Simulation summary

| Formula | Space group | Theory | Remark | Volume [Å³ per atom] | observed |
|---|---|---|---|---|---|
| Sc3AsTe3 | P21/m | r2SCAN | - | 27.1 | - |
| GeAs2Te4 | R-3m | r²SCAN+rVV10 | - | 27.7 | - |
| orthorhombic TaMo5Ir6 | Pmm2 | PBEsol | - | 14.7 | - |
| Cu2Ge3O8 | C2/m | PBEsol | not the ground state | 10.4 | - |
| clinopyroxene CaFeGe2O6 | - | PBEsol | - | 11.8 | - |
| orthorhombic CsBF4 | Pnma | PET-MAD-S 1.6+D3(BJ) (machine-learned potential) | - | 17.3 | volume 18.14 Å³/atom (diffraction) |
| monoclinic Ca2Pt2In | C2/c | BEEF-vdW | - | 23.7 | - |
| Ti2V2Ir | I4/mmm | PET-OMAD-S (machine-learned potential) | - | 14.1 | - |
| monoclinic Zr5NbBC4 | C2/m | r2SCAN | - | 14.1 | - |
| monoclinic Hf2WAl2Ga | C2/m | HSE06 | - | 17.3 | - |
| Sr2CuO2ClBr | I4mm | PBEsol | - | 18.3 | - |
| Sr2IrO3 | Immm | vdW-DF-cx | - | 15.0 | - |
| La4RuCuAu2 | Pmm2 | r²SCAN+SOC | - | 26.1 | - |
| orthorhombic Fe3Al2 | Fdd2 | MEAM (force field) | - | 12.6 | - |
| tetragonal ordered Cd0.4Hg0.4Zn0.2Te | I-4m2 | Stillinger-Weber (force field) | - | 32.7 | - |
| tetragonal Ti5RhSb2 | I4/mcm | PBEsol | - | 17.3 | volume 18.26 Å³/atom (diffraction) |